| formula | symmetry | system | theory | remark | result | lab value |
|---|---|---|---|---|---|---|
| monoclinic InSc2Y3N6 | P2/m, #10 | [100] axis strained by +1.5%, remaining dimensions unchanged | PW91 | - | electron effective mass 0.27 electron masses | - |
| Pb2SSe | - | freestanding sheet, uniaxial ΔL/L_0 = -1% along the in-plane direction orthogonal to a shortest lattice vector | DFT-PBE | - | lattice constant a 4.348 Å; lattice constant b 4.331 Å; mean distance to the nearest neighbour 2.761 Å; height between the outermost atoms 2.814 Å; shortest distance from S to its first shell of neighbours 2.704 Å; longest distance from S to its first shell of neighbours 3.212 Å | - |
| trigonal Zn2Cd4SSe5 | P3m1, #156 | (0001) in-plane biaxial strain of -1% | DFT-r2SCAN | - | hole mass (harmonic mean over directions) 0.353 m_e; energy relative to the unstrained cell 1.881 meV/atom; mean in-plane stress, positive in tension -0.998 GPa | - |
| hexagonal CoFe2Mn | P-6m2, #187 | - | DFT-PBE | doubtful | magnetic moment 0.59 μB per atom | - |
| orthorhombic IrRu4W | Amm2, #38 | [100] axis strained by -3.6%, remaining dimensions unchanged | PET-OMat-S (machine-learned potential) | - | energy relative to the unstrained cell 36.32 meV/atom; uniaxial stress, positive in tension -23.72 GPa | - |
| magnesite (MgCO3) | R-3c, #167 | - | DFT (LDA) | - | volume 9.1 Å³ per atom | volume = 9.29 Å³/atom (diffraction) |
| orthorhombic Pb3SSeTe | Imm2, #44 | - | revPBE | - | formation energy -0.55 eV per atom | - |
| 3C-SiC | - | - | LDA (VWN) | - | electron effective mass 0.30 electron masses | electron mass = 0.32 m_e (3C, conductivity) |